Calculated properties

crystal, symmetry, system, theory, remark, theoretical electronic band gap [eV], experiment
SiS2, Pna21, biaxially strained by -0.75% in the (001) plane, BLYP, -, 3.2, -
half-Heusler YPdSb, F-43m, -, EV93, -, 0.3, -
MnCo, Pmma, biaxially strained by +0.5% in the (001) plane, r²SCAN, -, 0.0, -
MgSnN2, P3m1, -, HSEsol, -, 0.7, "MgSnN2 (alloy, Fm-3m): band gap = 2.3 eV"
Ba2InPO6, Fm-3m, biaxially strained by +0.75% in the (001) plane, DD-r2SCANH, -, 3.1, -
Cd2ZnSe3, I-4m2, pressure: 3 GPa, HSE, -, 1.8, "Cd2ZnSe3 (alloy, P63mc) at ambient pressure: band gap = 1.99 eV (295 K, photoluminescence)"
K2Na2HfTe4, C222, -, GW (G₀W₀@r2SCAN), -, 3.6, -
zinc-blende Si0.5Ge0.5, -, -, LC-ωPBE, -, 5.4, "Si0.5Ge0.5 (alloy, amorphous): optical gap = 1.45 eV (film, hydrogenated a-Si,Ge:H, about 50 at.% Ge, glow discharge, Tauc plot)"
MgHgSn2P4, I-4, under uniaxial strain of +0.8% in the [001] direction, LMBJ, -, 1.3, -
MgHgSn2As3P, P1, "(001) biaxial strain, ε_∥ = +2.25%, ε_⊥ = 0", r²SCAN, doubtful: the gap is so narrow that the bands may be crossed or inverted, 0.1, -
BaRa2PbF8, P4/mmm, -, r²SCAN, -, 5.6, -
YO2, Amm2, -, AM05, -, 2.3, -
pyrite-type SiAs2, Pa-3, -, HSE, -, 0.0, -
GaAlS2Se, Cm, biaxially strained by -0.5% in the (100) plane, SG4, -, 1.8, -
CsZnTlF4, I4mm, -, HISS+SOC, -, 5.8, -
Mn, R-3m, pressure: 5 GPa, SCAN, -, 0.0, "Mn (P4132) at ambient pressure: band gap = 0 eV (a metal, no gap)"
Mg3HgS2Se2, Pmm2, -, HSE, -, 2.3, -
SrBeSbH, P3m1, -, GW (G₀W₀@r2SCAN), -, 2.2, -
BaIrRhO6, P312, +0.5% uniaxial strain along [0001], r²SCAN, -, 0.0, -
BaRh2Sn, R-3m, +1.5% uniaxial strain along [0001], HSE, -, 0.0, -
La2Ni2ON3, Fmmm, -, r²SCAN, -, 0.0, -
AgYAl, P63/mmc, lattice fixed to that of MgYAl, r²SCAN, -, 0.0, -
Cs2NaAsF6, Fm-3m, -, HSE, -, 5.9, -
Sr3WO6, C2/m, -, AM05, -, 2.9, -